{"formula": "Zr3WN6", "sg": "Cmc21", "xc": "hybrid DFT (HSE06)", "calculated widest gap near the Fermi level [eV]": 2.500, "calculated gap between filled and empty levels [eV]": 2.500}
{"formula": "K3AlO3", "sg": "C2/m, #12", "case": "neutral K monovacancy (V_K) (site 2 of 3), 28-atom supercell", "xc": "hybrid DFT (HSE06)", "calculated widest gap near the Fermi level [eV]": 4.025, "calculated gap between filled and empty levels [eV]": 0.117, "net spin moment of the cell [μB]": 1, "largest spin moment on one atom [μB]": 0.252}
{"formula": "Ba2TlNbO6", "sg": "R-3", "case": "Sr substituting for Ba, 1 in 8", "xc": "DFT (LDA)", "calculated widest gap near the Fermi level [eV]": 2.176, "calculated gap between filled and empty levels [eV]": 2.176}
{"formula": "Bi2Al4O9", "sg": "Pbam, #55", "case": "Zn replacing Al (Zn_Al) (6-fold site), 1/8 substitution", "xc": "hybrid DFT (HSE06)", "calculated widest gap near the Fermi level [eV]": 3.941, "calculated gap between filled and empty levels [eV]": 0.000}
{"formula": "Mg2Si2P3As", "sg": "C2, #5", "case": "Sb replacing As (Sb_As), 1/8 substitution", "xc": "r²SCANh", "calculated widest gap near the Fermi level [eV]": 1.956, "calculated gap between filled and empty levels [eV]": 1.956}
{"formula": "Ruddlesden-Popper Ba2ZrO4", "sg": "I4/mmm", "case": "Sc substituting for Zr, 1 in 5", "xc": "hybrid DFT (HSE06)", "calculated widest gap near the Fermi level [eV]": 4.294, "calculated gap between filled and empty levels [eV]": 0.439, "net spin moment of the cell [μB]": 1, "largest spin moment on one atom [μB]": 0.351}
{"formula": "CaMgSc4O8", "sg": "R3m, #160", "case": "Ti replacing Sc (Ti_Sc) (4-fold site), 1/16 substitution", "xc": "hybrid DFT (HSE06)", "calculated widest gap near the Fermi level [eV]": 3.611, "calculated gap between filled and empty levels [eV]": 1.749, "net spin moment of the cell [μB]": 1, "largest spin moment on one atom [μB]": 0.870}
{"formula": "SrB2MnO6", "sg": "R-3", "case": "neutral Sr vacancy, 40-atom cell", "xc": "DFT (r2SCAN)", "calculated widest gap near the Fermi level [eV]": 2.205, "calculated gap between filled and empty levels [eV]": 0.000}
{"formula": "MnCrF5", "sg": "C2/c, #15", "case": "Al replacing Mn (Al_Mn), 1/4 substitution", "xc": "DD-RSH-CAM", "remark": "doubtful", "calculated widest gap near the Fermi level [eV]": 2.279}
{"formula": "ReSeTe", "case": "neutral Se monovacancy (V_Se) (site 1 of 2) in a sheet, 36-atom supercell", "xc": "HSE12s+SOC", "calculated widest gap near the Fermi level [eV]": 0.804, "calculated gap between filled and empty levels [eV]": 0.804}
{"formula": "Cs2PSe5", "sg": "P-1", "xc": "DFT (LDA)", "calculated widest gap near the Fermi level [eV]": 1.411, "calculated gap between filled and empty levels [eV]": 1.411}
{"formula": "TiMo4S8Se2", "case": "neutral Se-on-Mo antisite (Se_Mo) (site 3 of 4) in a sheet, 30-atom supercell", "xc": "HISS+SOC", "calculated widest gap near the Fermi level [eV]": 0.557, "calculated gap between filled and empty levels [eV]": 0.032}
{"formula": "InGa5TeSe5", "case": "neutral In-on-Ga antisite (In_Ga) (site 1 of 5) in a sheet, 36-atom supercell", "xc": "hybrid DFT (HSE06)", "calculated widest gap near the Fermi level [eV]": 2.421, "calculated gap between filled and empty levels [eV]": 2.421}
{"formula": "InGa2PAs2", "sg": "P3m1, #156", "case": "Se replacing P (Se_P) (site 2 of 2), 1/8 substitution", "xc": "hybrid DFT (HSE06)", "calculated widest gap near the Fermi level [eV]": 0.297, "calculated gap between filled and empty levels [eV]": 0.000}
{"formula": "Sr4NiO6", "sg": "R-3c, #167", "case": "neutral Sr monovacancy (V_Sr) (6-fold site), 44-atom supercell", "xc": "hybrid DFT (HSE06)", "calculated widest gap near the Fermi level [eV]": 1.985, "calculated gap between filled and empty levels [eV]": 0.000, "net spin moment of the cell [μB]": 2, "largest spin moment on one atom [μB]": 0.328}
{"formula": "Hg2Zn3Se2Te3", "sg": "Cm", "xc": "HISS+SOC", "calculated widest gap near the Fermi level [eV]": 0.838, "calculated gap between filled and empty levels [eV]": 0.838}
{"formula": "tetragonal BaWO4", "case": "Cu replacing W (Cu_W), 12.5% Cu substitution", "xc": "DFT (PBEsol)", "calculated widest gap near the Fermi level [eV]": 3.106, "calculated gap between filled and empty levels [eV]": 0.059}
{"formula": "CdHg2S2Se", "sg": "C2", "case": "Cl substituting for Se, 1 in 4", "xc": "HSE06+D3(BJ)", "calculated widest gap near the Fermi level [eV]": 0.740, "calculated gap between filled and empty levels [eV]": 0.000}
{"formula": "Hf3SnS8", "sg": "P2/m, #10", "case": "La replacing Hf (La_Hf) (site 1 of 2), 1/6 substitution", "xc": "DFT (PBEsol)", "calculated widest gap near the Fermi level [eV]": 0.433, "calculated gap between filled and empty levels [eV]": 0.000}
{"formula": "Li2HfTeO6", "sg": "R3, #146", "case": "N replacing O (N_O) (4-fold site), 1/24 substitution", "observed": "undoped Li2HfTeO6 (R3): band gap = 3.98 eV (powder)", "xc": "GW (G0W0 from r²SCAN)", "calculated widest gap near the Fermi level [eV]": 3.033, "calculated gap between filled and empty levels [eV]": 3.033}
{"formula": "NaIn2BiI6", "sg": "R3, #146", "case": "neutral In monovacancy (V_In) (site 1 of 2), 30-atom supercell", "xc": "DFT (LDA)", "calculated widest gap near the Fermi level [eV]": 1.275, "calculated gap between filled and empty levels [eV]": 0.194}
{"formula": "Pb3SnS4", "sg": "Pmn21, #31", "case": "neutral S monovacancy (V_S) (site 1 of 3), 32-atom supercell", "xc": "evGW0@r²SCAN", "calculated widest gap near the Fermi level [eV]": 0.437, "calculated gap between filled and empty levels [eV]": 0.437}
{"formula": "ZnO", "sg": "P3m1, #156", "case": "Cu replacing Zn (Cu_Zn), 1/18 substitution", "observed": "undoped ZnO (phase not stated): band gap = 3.2 eV (near room temperature)", "xc": "optB88-vdW", "calculated widest gap near the Fermi level [eV]": 0.444, "calculated gap between filled and empty levels [eV]": 0.000}
{"formula": "LiTlSe2", "sg": "I-42d, #122", "case": "Cd replacing Tl (Cd_Tl), 1/8 substitution", "xc": "hybrid DFT (HSE06)", "calculated widest gap near the Fermi level [eV]": 1.627, "calculated gap between filled and empty levels [eV]": 0.000}